DFT results

Crystal, Symmetry, Case, experimental value, Method, Result
ReMoS4, -, two-dimensional crystal, -, HSE06@PBE, conduction band minimum below the vacuum level 4.11 eV
NaSnP, P4/nmm, keeping the NaZnP lattice, "unstrained NaSnP (P63mc): optical gap = 0.95 eV (from a Tauc plot for an indirect gap, at an unstated temperature, by diffuse reflectance)", HSE06, calculated band gap 0.00 eV